{"formula": "Zn2MgSrH8", "sg": "Cmmm, no. 65", "xc": "PBEsol", "theoretical electronic band gap [eV]": 0.25}
{"formula": "PtGe", "sg": "P4/nmm, no. 129", "xc": "PBEsol", "enthalpy of formation [eV per atom]": -0.43, "experiment": "PtGe (Pnma): formation enthalpy = -90.79 kJ/mol (direct synthesis calorimetry)"}